At the SevenNet-l3i5 (machine-learned potential) level, cubic ordered Zr₀.₇₅Ti₀.₂₅O₂ (space group P4̄3m) ((001) biaxial strain, ε = +0.8%) shows a volume per atom of 11.4 Å³ per atom.
At the HSE12s level, hexagonal AgAlHfNi (space group P6₃mc) shows a volume per atom of 16.2 Å³ per atom.
According to optB88-vdW, orthorhombic HfNbSn (space group Fmm2) has a volume per atom of 20.9 Å³ per atom.
According to PBEsol, triclinic AlScSe₃TeZn (space group P1) has a volume per atom of 26.7 Å³ per atom.
At the r2SCAN level, monoclinic AuCuRb₂Se₂ (space group C2/m) (+1% strain applied along the [100] axis) shows a volume per atom of 34.5 Å³ per atom.
According to PBEsol, orthorhombic scandium tantalate (space group Cmmm) has a volume per atom of 11.8 Å³ per atom.
According to EAM (force field), Co2AgAl2 (space group Cm) (remark: doubtful: it relaxed to a cell whose proportions differ from the given one's by over 8%) has a volume per atom of 14.5 Å³ per atom.
In experiments on ZnS (4-layer polytype, P63mc), the volume is 19.81 Å³/atom (diffraction). At the r²SCAN+rVV10 level, trigonal zinc sulfide (space group P3m1) shows a volume per atom of 19.3 Å³ per atom.
According to HSE06, orthorhombic Mg₂S₃TeZn₂ (space group Amm2) has a volume per atom of 23.6 Å³ per atom.
According to PET-MAD-S 1.6 (machine-learned potential), Al3InSe4 (space group Pm-3m) (-0.8% uniaxial strain along [110]) has a volume per atom of 21.2 Å³ per atom.
Experiment gives unstrained AlC2Ta3 (P63/mmc) a volume of 13.18 Å³/atom (293 K, diffraction). According to r2SCAN, AlC₂Ta₃ MAX phase (+0.5% strain applied along the [11̄00] axis) has a volume per atom of 13.2 Å³ per atom.
According to HSE06, CuAg2 (space group Fmmm) (remark: doubtful: the cells may differ in a second way, such as a distortion that only some of them made, so their differences needn't come from the stated change) has a volume per atom of 15.9 Å³ per atom.
At the r2SCAN level, rhombohedral magnesium germanium nitride (space group R3̄m) ((101̄0) biaxial strain, ε = +1.5%) shows a volume per atom of 9.6 Å³ per atom.
At the r2SCAN level, trigonal Ga₆N₅P (space group P31m) shows a volume per atom of 12.6 Å³ per atom.
At the PBEsol level, tetragonal IrNi₂RuSi₂ (space group P4mm) shows a volume per atom of 12.1 Å³ per atom.
According to HSE06, trigonal H₂La₂STe (space group P3̄m1) has a volume per atom of 20.2 Å³ per atom.
At the r2SCAN level, cubic In₄Ni₃Pd (space group Im3̄m) shows a volume per atom of 15.8 Å³ per atom.
At the r2SCAN level, orthorhombic Al₄CoIrNi₂ (space group Pmmm) shows a volume per atom of 12.1 Å³ per atom.
According to r²SCAN+D3(BJ), orthorhombic GaLa₂Si₂ (space group Immm) has a volume per atom of 23.2 Å³ per atom.
According to MACE-MPA-0 (machine-learned potential), Pb6ZnTe7 (space group I4/mmm) has a volume per atom of 34.3 Å³ per atom.
At the r2SCAN level, rhombohedral Ge₄Pb₃Si (space group R3m) shows a volume per atom of 28.1 Å³ per atom.
According to SevenNet-0 (machine-learned potential), tetragonal Al₅Ni₄Ta (space group P4/mmm) has a volume per atom of 13.0 Å³ per atom.
At the PET-OMat-S (machine-learned potential) level, HgZnO2 (space group I-42d) shows a volume per atom of 15.1 Å³ per atom.
At the HSE06 level, monoclinic ordered InSb₀.₇₅P₀.₂₅ (space group Cm) (+1% strain applied along the [001] axis) shows a volume per atom of 32.7 Å³ per atom.
At the SevenNet-l3i5 (machine-learned potential) level, tetragonal CoSi₂WZr (space group I4̄m2) shows a volume per atom of 15.5 Å³ per atom.
At the mBEEF level, tetragonal Ca₄OPSb (space group I4mm) shows a volume per atom of 24.5 Å³ per atom.
According to mBEEF, tetragonal AgAl₂CuTe₄ (space group I4̄) has a volume per atom of 28.7 Å³ per atom.
At the mBEEF level, cubic IrLiSiTi (space group F4̄3m) shows a volume per atom of 12.9 Å³ per atom.
At the SevenNet-l3i5 (machine-learned potential) level, HfPdCuIn (space group F-43m) (+3% biaxial strain in the (110) plane) shows a volume per atom of 17.6 Å³ per atom.
Measurements on CdSe (P63mc) find a volume of 28.05 Å³/atom (diffraction). According to LDA, trigonal cadmium selenide (space group P3₁21) has a volume per atom of 23.4 Å³ per atom.
At the LDA level, cubic AuGaNi₂ (space group Fm3̄m) shows a volume per atom of 12.6 Å³ per atom.
At the HSE06 level, rhombohedral Cd₂Mg₂SeTe₃ (space group R3m) shows a volume per atom of 32.7 Å³ per atom.